DFT results

(111)-oriented Mg3W2Al18 surface (Fd-3m), 3 Al termination above 3 Al and 6 Al | r²SCAN | electron work function: 4.46 eV
α-Bi2O3 (P21/c), O vacancy, site 4e at 0.28 0.2 0.21, in the growth that favours it most | r²SCAN with HSE06 band edges (remark: further charges may be stable) | formation energy with the Fermi level at midgap: 0.61 eV
corundum (aluminum oxide), Ca–C complex (Ca_{Al}–C_{Al}) | r²SCAN (remark: the host may rearrange around C_Al–Ca_Al(+2)) | ε(2+/3+) − Ev: -0.45 eV | ε(1+/2+) − Ev: 0.04 eV
(100)-oriented La3SnO3 surface (C2/m), O termination above Sn | r²SCAN | surface relaxation Δz of the outer O atoms (relative to the slab center, outward positive): -0.21 Å
NaSnP (P63mc) | r²SCAN+rVV10 | energy per unit area required to peel a layer from the bulk: 65.7 meV Å⁻² | energy cost per atom of exfoliating a layer: 287 meV per atom | vacuum level difference between the two sides of the monolayer: 2.86 eV | vertical distance between the top and bottom atoms of a layer: 2.87 Å
La3Ir3O11 (Pn-3) | r²SCAN | computed band gap including spin-orbit coupling: 0.00 eV; vs lab value: band gap 0.06 eV (onset of infrared optical conductivity below about 50 K)
Sc2Co21B6 (Fm-3m), Zn in dilute solid solution | r²SCAN (remark: it replaces Co) | enthalpy of dissolution per solute atom at saturation: -0.06 eV | volume change: 0.8 Å³ per solute atom
Ni2Pt7 (P-31m), (10-11) surface, ending in NiPt2 over 3 Pt | r²SCAN | μ_loc (topmost Ni atoms): 1.25 μ_B
Cu2HgSnTe2Se2 (C2), vacant Hg site, growth conditions giving the lowest defect formation energy | r²SCAN+rVV10 with HSE06 band edges | formation energy with the Fermi level at midgap: 0.99 eV
orthorhombic barium metaniobate (C2221), vacant O site, 8c site (-0.0, 0.16, 0.61) | r²SCAN with HSE06 band edges (remark: further charges may be stable; The perfect crystal gains by a distortion that a defect or a carrier set off in another calculation, so it is probably unstable at 0 K, and these numbers are for the undistorted form) | zero-phonon transition energy for hole capture by the q = +1 defect: 3.96 eV | lattice reorganization energy λ (h⁺ capture, initial q = +1): 1.01 eV | mean phonon energy Eph for capture of a hole by the +1 charge state: 70 meV | lower limit of the Huang-Rhys parameter for hole capture at q = +1: 14.4 | classical hole capture barrier (q = +1): 2.17 eV | PL peak position for radiative hole capture by the +1 charge state: 2.95 eV
CdSiP2 (I-42d), P on Cd's site, in the growth that favours it most | r²SCAN with HSE06 band edges | formation energy at the VBM for charge state +3: 0.60 eV | formation energy at the VBM for charge state +2: 0.70 eV | formation energy at the VBM for charge state +1: 1.13 eV | formation energy at the VBM for charge state 0: 2.15 eV | formation energy at the VBM for charge state -1: 3.56 eV | formation energy at the VBM for charge state -2: 5.92 eV
zincblende gallium(III) arsenide, B interstitial migration, +1 charge state | CCSD(T) embedded in RPA+ (remark: The region's orbitals weren't clearly set apart from the rest in both structures, so the two regions may not be alike) | 3D migration barrier: 0.71 eV